DFT results

Within PBEsol, a (110)-oriented surface of NiCu2Al (space group F-43m) (slab thickness = 6.0 Å) is found to have a work function Φ of 4.92 eV.
A film, in (10-10) orientation, of NbN (approximately 8 Å thick, with In on the outermost Nb sites) was studied in r²SCAN+SOC, where its work function Φ equals 4.14 eV.
A (010)-oriented surface of PtPdGe2 (space group Pmn21) (slab thickness = 17.4 Å) was studied in PBEsol, where its work function Φ equals 4.72 eV.
Within RPBE, a (110)-oriented surface of CsCl-type FeRh (slab thickness = 12.6 Å) is found to have a work function Φ of 4.43 eV.
A (10-10)-oriented surface of hexagonal Pt2Si (slab thickness = 11.2 Å) was studied in PBEsol, where its work function Φ equals 5.20 eV. Experiment gives Pt2Si (I4/mmm) a work function of 5.6 eV.
Within r2SCAN, Bi_Se in a sheet of WSSe (with 8.33% bismuth) (remark: doubtful) is found to have a work function Φ of 4.96 eV.
Within PBEsol, a (100)-oriented surface of W5Mo2 (space group Fmmm) (slab thickness = 6.3 Å) (remark: doubtful: the cells may differ in a second way, such as a distortion that only some of them made, so their differences needn't come from the stated change) is found to have a work function Φ of 4.31 eV.
Within PBE, a 2D slab of VS2 is found to have a work function Φ of 5.40 eV.
Within LDA, a (100)-oriented surface of SrSi (space group Cmcm) (slab thickness = 7.1 Å) is found to have a work function Φ of 3.48 eV.
A (11-20)-oriented surface of MgNiO2 (space group R-3m) (slab thickness = 7.4 Å) was studied in PBE, where its work function Φ equals 3.55 eV.
A (010)-oriented surface of Fe3CoPdNi (space group Amm2) (slab thickness = 7.3 Å) was studied in LDA, where its work function Φ equals 4.58 eV.
A sheet of HfSnS2Se2 (space group Pm) (2 layers) was studied in vdW-DF-C09 (remark: doubtful), where its work function Φ equals 6.20 eV.
Within PBEsol, a film, in (110) orientation, of HgS (approximately 12 Å thick, with Te on the outermost S sites) is found to have a work function Φ of 4.63 eV.
Within r²SCAN+D3(BJ), a sheet of NbWS4 (space group Cm) (2 layers) is found to have a work function Φ of 6.09 eV.
A (111)-oriented surface of Cu3Au-type MnNi3 (slab thickness = 8.1 Å) was studied in PBE, where its work function Φ equals 4.81 eV.
A 2D slab of 1T-CrTe2 (3 layers thick) was studied in LDA, where its work function Φ equals 5.43 eV.
The (110) surface of Ti (space group Fm-3m) (17.2 Å film) was studied in PBEsol, where its work function Φ equals 3.39 eV. Experimentally, Ti (P63/mmc) has a work function of 4.3 eV (typical literature value).
A (110)-oriented surface of CsCl-type ZrRu (slab thickness = 4.6 Å) was studied in LDA, where its work function Φ equals 4.31 eV.
A film, in (111) orientation, of YIn3 (approximately 10 Å thick, with Al on the outermost In sites) was studied in PBEsol, where its work function Φ equals 3.86 eV.
A (10-10)-oriented surface of nickeline (NiAs) (space group P63/mmc) (slab thickness = 12.6 Å) was studied in PBE, where its work function Φ equals 4.86 eV.
Within PBE, a (100)-oriented surface of CoCuAl2 (space group Pmn21) (slab thickness = 6.2 Å) is found to have a work function Φ of 4.67 eV.
P_S in a sheet of ordered AlTe0.5Se0.25S0.25 (substituted fraction x = 1/4) was studied in PBE+rVV10L (remark: doubtful), where its work function Φ equals 4.90 eV.
Within LDA+SOC, a (001)-oriented surface of rock-salt SnTe (space group Fm-3m) (slab thickness = 9.4 Å) is found to have a work function Φ of 4.27 eV. Measurements on it find a work function of 5.64 eV (rock salt, (001) face, UPS He I).
Within LDA, Sb substituting for S in a sheet of Nb2CS2 (12.5% Sb) (remark: doubtful) is found to have a work function Φ of 5.88 eV.